According to PBE, Cd3Li (P63/mmc, no. 194) has a volume per atom of 20.1 Å^3/atom.
At the r2SCAN level, Cs2PbSnBr6 (I4/mmm) shows a volume per atom of 40.8 Å^3/atom.
At the PET-OMat-S (machine-learned potential) level, SnZnPt6 (P4/mmm, no. 123) shows a volume per atom of 15.9 Å^3/atom.
At the PBE level, BePbS2 (I4/mcm, no. 140) shows a volume per atom of 19.6 Å^3/atom.
According to PET-OMat-S (machine-learned potential), rhombohedral AlBiO3 (R3c, no. 161) (at a pressure of 2.5 GPa) has a volume per atom of 11.2 Å^3/atom.
According to PBEsol, Sr2HfNbO6 (P4/mmm) has a volume per atom of 13.3 Å^3/atom.
As measured, InAs (F-43m) has a volume of 27.79 Å³/atom (diffraction). According to PET-MAD-S 1.6 (machine-learned potential), NaCl-type indium arsenide has a volume per atom of 23.0 Å^3/atom.
According to optB88-vdW, TiMo3S5Se3 (P3m1, no. 156) has a volume per atom of 19.8 Å^3/atom.
At the MACE-MPA-0 (machine-learned potential) level, MgZr2O5 (Cmcm) shows a volume per atom of 14.1 Å^3/atom.
At the MACE-MPA-0+D3(BJ) (machine-learned potential) level, Al3YN4 (Cmmm, no. 65) (-1.5% biaxial strain parallel to (001)) shows a volume per atom of 9.7 Å^3/atom.
According to PBE, NbTaO5 (Pmc21, no. 26) (-1.5% biaxial strain parallel to (010)) has a volume per atom of 17.4 Å^3/atom.
According to r2SCAN, PbCdSeTe (R3m) (+0.8% uniaxial strain along [0001]) has a volume per atom of 28.7 Å^3/atom.
According to PBE, Mg6Zn2PN (P4/mmm) has a volume per atom of 19.6 Å^3/atom.
At the PBE+D3(BJ) level, Al2MgS2Se2 (R-3m, no. 166) (-0.8% biaxial strain parallel to (0001)) shows a volume per atom of 21.8 Å^3/atom.
Measurements on unstrained ScNi (Pm-3m) find a volume of 15.94 Å³/atom (diffraction). At the PBEsol level, ScNi (Pm-3m, no. 221) (+3% biaxial strain parallel to (001)) shows a volume per atom of 15.7 Å^3/atom.
According to PBEsol, SnCu4SiO8 (P2/m, no. 10) has a volume per atom of 10.1 Å^3/atom.